compound & symmetry & system & measured & theory & remark & result \\
\hline
t-Te & - & biaxial ε$_{∥}$ = -1%, (0001) plane & unstrained Te (P3221): highest zone-centre phonon 141 cm⁻¹ (Raman at room temperature) & PET-OMat-S (machine-learned potential) & without LO-TO splitting & highest optical phonon frequency at Γ 133 cm⁻¹ \\
In$_{2}$GaAs$_{3}$ & I$\bar{4}$m2, #119 & keeping the In$_{2}$GaP$_{3}$ lattice & - & PET-OMat-S (machine-learned potential) & - & bulk modulus B 89 GPa \\